First-principles data

- Na2Sr3(O2)4 in P-1: HSE06 formation energy -1.6 eV/atom
- PdCo<sub>3</sub>Fe<sub>6</sub> in P4/mmm, #123: r2SCAN formation energy -0.1 eV/atom
- Sc2HfN3 in P-3m1: r2SCAN formation energy -2.1 eV/atom
- NiMg<sub>6</sub>Li in I4/mmm, #139: r2SCAN formation energy 0.0 eV/atom
- Nb<sub>3</sub>Ag<sub>2</sub>O<sub>7</sub>F<sub>3</sub> in P2<sub>1</sub>, #4: r2SCAN+rVV10 formation energy -2.5 eV/atom
- Co2VGa in Fm-3m: r2SCAN formation energy -0.3 eV/atom; vs measured: formation enthalpy = -113.6 kJ/mol (powder, 298 K, high-temperature direct synthesis calorimetry)
- YAl4N5 in R3m: r2SCAN formation energy -1.5 eV/atom
- MgOHBr in P3m1, #156: r2SCAN formation energy -1.8 eV/atom